DFT results

[DFT (PBE)] tetragonal Au3La [P4/mmm]: elastic stiffness c13 = 69.45 GPa, elastic stiffness c33 = 94.35 GPa, elastic stiffness c44 = 11.73 GPa, νH = 0.425, longitudinal wave velocity of the polycrystalline aggregate = 2.683 km/s, isotropic aggregate VS = 0.969 km/s
[vdW-DF-C09] MgGeN2 [R-3m]: elastic stiffness c13 = 44.90 GPa, elastic stiffness c33 = 411.3 GPa, elastic stiffness c44 = 134.6 GPa, νH = 0.171, longitudinal wave velocity of the polycrystalline aggregate = 8.586 km/s, isotropic aggregate VS = 5.410 km/s
[DFT (PBEsol)] BaCdC2O6 [R-3m]: elastic stiffness c13 = 48.34 GPa, elastic stiffness c33 = 87.44 GPa, elastic stiffness c44 = 12.29 GPa, νH = 0.363, longitudinal wave velocity of the polycrystalline aggregate = 4.765 km/s, isotropic aggregate VS = 2.212 km/s
[DFT (PBE)] α-titanium [P63/mmc]: elastic stiffness c13 = 77.02 GPa, elastic stiffness c33 = 190.3 GPa, elastic stiffness c44 = 41.74 GPa, νH = 0.333, longitudinal wave velocity of the polycrystalline aggregate = 6.094 km/s, isotropic aggregate VS = 3.047 km/s; vs lab value: C13 69 GPa (hcp), C33 180.7 GPa (α, hexagonal close-packed, single crystal, 298 K, adiabatic), C44 46.7 GPa (hexagonal, single crystal, 293 K), Poisson's ratio 0.321 (isotropic), longitudinal speed of sound 6.07 km/s (polycrystal, 295 K), transverse speed of sound 3125 m/s (298 K)
[DFT (PBE)] trigonal B2NP [P3m1]: elastic stiffness c13 = 55.38 GPa, elastic stiffness c33 = 643.7 GPa, elastic stiffness c44 = 166.8 GPa
[DFT (PBEsol)] tetragonal HfTaC2 [P4/mmm]: elastic stiffness c13 = 113.8 GPa, elastic stiffness c33 = 686.4 GPa, elastic stiffness c44 = 197.3 GPa, νH = 0.199, longitudinal wave velocity of the polycrystalline aggregate = 6.578 km/s, isotropic aggregate VS = 4.034 km/s
[DFT (PBEsol)] trigonal Al3P2As [P3m1]: elastic stiffness c13 = 41.67 GPa, elastic stiffness c33 = 154.8 GPa, elastic stiffness c44 = 38.06 GPa, νH = 0.269, hardness (Vickers, empirical estimate) = 6.532 GPa, longitudinal wave velocity of the polycrystalline aggregate = 6.996 km/s
[r2SCAN+D3(BJ)] trigonal Al2TeSe [P3m1]: elastic stiffness c13 = 8.68 GPa, elastic stiffness c33 = 29.34 GPa, elastic stiffness c44 = 7.66 GPa, νH = 0.247